formula  space group  functional  result  experimental value
CsErS$_{2}$  #166  LDA+U  largest atomic spin magnetic moment 2.915 μB  -
calcium pyrovanadate  #12  DFT (r2SCAN)  E$_{f}$ -3.02 eV per atom  Ca2V2O7 (P-1): formation enthalpy = -3083 kJ/mol (298 K, Kubaschewski's thermochemical tables)